Simulation summary

Calculations on BaIrAgGe (P4/nmm) with r2SCAN yield a volume per atom of 24.9 Å³/atom.
With r2SCAN, we obtain for Ti12NbSn3 (Pmmm) a volume per atom of 18.0 Å³/atom.
With r2SCAN+rVV10, we obtain for Ba2Sc2Ge2O (#139) a volume per atom of 24.4 Å³/atom.
With r2SCAN, we obtain for HfIr2Si2 (#139) a volume per atom of 15.3 Å³/atom.
With r2SCAN, we obtain for Ca5TiSn4(BO3)10 (P-1) a volume per atom of 10.9 Å³/atom.
Calculations on Zr2V4Si3C3 (C2/c) with r2SCAN yield a volume per atom of 12.4 Å³/atom.
Calculations on MgHfF6 (#148) with r2SCAN yield a volume per atom of 15.0 Å³/atom.
Calculations on SrRhPdSb2 (P4/nmm) with r2SCAN yield a volume per atom of 22.8 Å³/atom.
Calculations on C5H9BrI5N5O (#2) with r2SCAN+rVV10 yield a volume per atom of 16.7 Å³/atom. Measurements on C5H9BrI5N5O (P-1) find a volume of 17.28 Å³/atom (293 K, diffraction).
Calculations on Cs3Pb2Cl4F3 (#44) with r2SCAN+rVV10 yield a volume per atom of 31.1 Å³/atom.
Calculations on L10 VPt with r2SCAN yield a volume per atom of 14.2 Å³/atom. In the lab, it shows a volume of 14.08 Å³/atom (diffraction).
With r2SCAN+rVV10, we obtain for Cs2Zn3I8 (#8) a volume per atom of 40.9 Å³/atom.
Calculations on ordered Sc3Ga0.25Al0.75 (#123) with r2SCAN yield a volume per atom of 21.7 Å³/atom.
Calculations on C9H8N2O2S (#4) with r2SCAN+rVV10 yield a volume per atom of 10.0 Å³/atom. When it is measured, the volume is 10.69 Å³/atom (160 K, diffraction).
Calculations on Cs2FeBr4 (#2) with r2SCAN+U+rVV10 yield a volume per atom of 37.5 Å³/atom.
Calculations on KCmW2O8 (#15) with r2SCAN yield a volume per atom of 13.7 Å³/atom.
With r2SCAN, we obtain for TiNb3Al4 (#31) a volume per atom of 16.6 Å³/atom.
Calculations on V2MnRh (#123) with r2SCAN yield a volume per atom of 13.5 Å³/atom.
With r2SCAN, we obtain for K4NpPu3O8 (#166) a volume per atom of 17.4 Å³/atom.
Calculations on Cu2NiO2 (#15) with r2SCAN+U yield a volume per atom of 12.5 Å³/atom.
With r2SCAN+rVV10, we obtain for LiTl3Br4 (Pmn21) a volume per atom of 35.4 Å³/atom.
Calculations on Y6Ge2Te3S (#12) with r2SCAN+rVV10 yield a volume per atom of 26.5 Å³/atom.
With r2SCAN, we obtain for ScAg6Al6 (Immm) a volume per atom of 17.0 Å³/atom.
Calculations on KZnAsSe3 (#11) with r2SCAN+rVV10 yield a volume per atom of 26.5 Å³/atom.
With r2SCAN, we obtain for ScZr2Ru (#99) a volume per atom of 20.4 Å³/atom.
With r2SCAN, we obtain for CaPuF6 (#225) a volume per atom of 21.3 Å³/atom.
Calculations on LaPdAgSn2 (#129) with r2SCAN yield a volume per atom of 23.6 Å³/atom.
Calculations on FeNi2Pt (#119) with r2SCAN yield a volume per atom of 12.2 Å³/atom.
Calculations on YMgCuAu (#216) with r2SCAN yield a volume per atom of 19.4 Å³/atom.
With r2SCAN, we obtain for YNi4B2 (#136) a volume per atom of 10.9 Å³/atom.
Calculations on Ti3Ni2Pd (#123) with r2SCAN yield a volume per atom of 14.2 Å³/atom.
With r2SCAN+U, we obtain for V2F7 (C2/c) a volume per atom of 14.3 Å³/atom.